Computed values

Mo3Nb4Ni2 [P-3m1], uniaxial [1-100] strain of -0.75%
functional: r2SCAN
volume: 15.6 Å³/atom

TlNO2 [P3121], +2.4% biaxial strain in the (0001) plane
functional: PBEsol
volume: 16.3 Å³/atom

full-Heusler Ru2SnZr
functional: PET-OMat-S (machine-learned potential)
volume: 16.9 Å³/atom

Ag2O4SiZn [Pc]
functional: r2SCAN
volume: 13.0 Å³/atom
experiment: volume = 12.98 Å³/atom (diffraction)

CdP4Sc4Se [R3m]
functional: PET-MAD-S 1.6 (machine-learned potential)
volume: 26.5 Å³/atom

HfIr2Mn [Fm-3m]
functional: OFR2
volume: 15.5 Å³/atom

Mg3MnO4 [Pmmm], -0.8% isotropic strain within the (010) plane
functional: rigid-ion Morse (force field)
volume: 9.8 Å³/atom

Al2C6Cl10N2S4 [P-1], under 4.5 GPa pressure
functional: r²SCAN+rVV10
remark: doubtful: the cell isn't fully relaxed
volume: 17.9 Å³/atom
experiment: Al2C6Cl10N2S4 (P-1) at ambient pressure: volume = 22.63 Å³/atom (293 K, diffraction)